| compound | space group | system | theory | remark | result | lab value |
|---|---|---|---|---|---|---|
| CoLaC | P2₁/c, No. 14 | (0 1 0) face, 9.4 Å thick | HSE12s+SOC | doubtful: it includes the strain energy of another functional's geometry | E_surf 1.09 J m-2 | - |
| Mg3ZnO4 | R3m | Ag substituting for Mg (site 2 of 6), 16.7% Ag | DFT-PBEsol | - | total magnetic moment per cell 1 Bohr magnetons; highest spin moment of any atom 0.379 Bohr magnetons | - |
| SbS₂ | C2/m, No. 12 | Bi-for-Sb substitution (site 2 of 2), 1 out of 12 | optB88-vdW | doubtful: it includes the strain energy of another functional's geometry | substitution energy E_sub -0.31 eV | - |
| monoclinic HfO2 | P21/c | (100) surface, 10.0 Å film | DFT-HSE06 | - | calculated minimum direct band gap 5.296 eV | bulk HfO2 (monoclinic, P21/c): smallest direct gap 5.61 eV (powder, 300 K, diffuse reflectance) |
| ZnHf₂C | R3̄m, No. 166 | neutral missing C atom, relative to the pure elements, supercell of 28 atoms | DFT-HSE06 | doubtful: it includes the strain energy of another functional's geometry | formation energy 3.14 eV | - |
| CoAl3 | P42/mnm | - | DFT (LDA) | - | mean density of states in a window of roughly ±0.4 eV centred on EF 0.312 states/eV per atom | - |
| palmierite-type V₂Sr₃O₈ | - | Rh-for-Sr substitution (10-fold site), 1 out of 6 | DFT-PBEsol | doubtful: differences from other cells or methods may come from unequal k-meshes, smearings or other settings | highest spin moment of any atom 2.018 Bohr magnetons | - |
| MnSb₂Te₄ | P1̄, No. 2 | Cu-for-Mn substitution (site 2 of 2), 1 out of 4 | DFT-PBEsol | not the ground state | calculated energy separation between the highest filled and lowest empty states 0.000 eV | - |
| Ag2Ga2Se3Te | C2 | S substituting for Se (site 1 of 2), 1 in 12 | PET-OMat-S (machine-learned potential) | - | substitution energy E_sub -0.07 eV | - |
| IrCaO₄ | P2₁/c, No. 14 | Pt-for-Ir substitution, 1 out of 4 | DFT-r2SCAN | - | substitution energy E_sub 1.53 eV | - |
| TaVW4 | P4/mmm | neutral Ta-on-V antisite, 24-atom cell, from the pure elements | DFT-PBEsol | - | formation energy 0.07 eV | - |
| ZrCd₂O₄ | P4₃22, No. 95 | - | MACE-MPA-0 (machine-learned potential) | - | volume 14.9 Å³ per atom | - |
| GaZnFe₄ | C2/m, No. 12 | (1 1 0) face, 3.5 Å thick | HISS | - | mean density of states in a window of roughly ±0.2 eV centred on EF 0.294 states/eV per atom; spin polarisation in the vicinity of the Fermi level 29.43 % | - |
| BiTe₂ | C2/m, No. 12 | isolated sheet, 1-layer-thick film | rVV10 | - | directionally averaged hole effective mass (harmonic mean) 0.181 m_e | - |
| CsCl-type FeSi | - | Ag-for-Fe substitution, doped with 12.5% silver | DFT-PBEsol | doubtful | mean density of states in a window of roughly ±0.4 eV centred on EF 0.670 states/eV per atom | - |
| Fe₃N₂ | Pnma, No. 62 | - | DFT-HSE06 | doubtful: it includes the strain energy of another functional's geometry | enthalpy of formation 0.40 eV/atom | - |